Simulation summary

Calculations on the neutral Au_Mg defect in trigonal Au₃Mg₂ (P3̄m1) (30-atom cell, Mg-rich growth conditions) with DFT (PBEsol) yield an E_f of 1.54 eV.
With rigid-ion Morse (force field), we obtain for rutile TiO2 (P42/mnm) an atomic volume of 10.5 Å^3/atom. Experimentally, TiO2 (P42/mnm) has a volume of 10.41 Å³/atom (diffraction).
Calculations on the (001) tetragonal CoCu₂ surface (I4/mmm) (film thickness 11.2 Å) with MEAM (force field) yield a surface energy of 1.39 J/m².
With AM05, we obtain for the neutral V_Zn defect in trigonal CaZn₂Sb₂ (P3̄m1) (relative to the pure elements, supercell of 30 atoms) (remark: doubtful: it includes the strain energy of another functional's geometry) an E_f of 0.81 eV.
With r2SCAN meta-GGA, we obtain for the (112̄0) trigonal LaAl₂Ge₂ surface (P3̄m1) (film thickness 6.5 Å) (remark: doubtful: it includes the strain energy of another functional's geometry) a surface energy of 0.93 J/m².
With DFT (PBE), we obtain for the (110) 3C-silicon carbide surface (6.2 Å film with H-terminated surfaces) a valence band maximum below the vacuum level of 5.16 eV.
Calculations on a sheet of Ta₃CrTe₇Se with DFT (PBE) (remark: doubtful) yield a work function φ of 4.35 eV.
Calculations on the (112̄0) rhombohedral CsCrS₂ surface (R3̄m) (film thickness 7.3 Å) with DFT-LDA yield a valence band maximum below the vacuum level of 2.65 eV.
Calculations on orthorhombic SrZn₂Si₂ (Imm2) with DFT (PBEsol) yield an atomic volume of 18.7 Å^3/atom.
Calculations on trigonal MgZnSe₂ (P3m1) with DFT (PBE) yield an a-axis length of 4.143 Å and a c-axis length of 13.58 Å.
With PBE+D3(BJ), we obtain for rhombohedral GaAlSb₂ (R3m) a calculated smallest direct gap of 0.352 eV.
Calculations on Ge4ZrNbTi2O16 (I222) with MACE-MPA-0 (machine-learned potential) yield a S-wave velocity of the polycrystalline material of 3.428 km s⁻¹ and a Debye temperature from elastic constants of 498.5 K.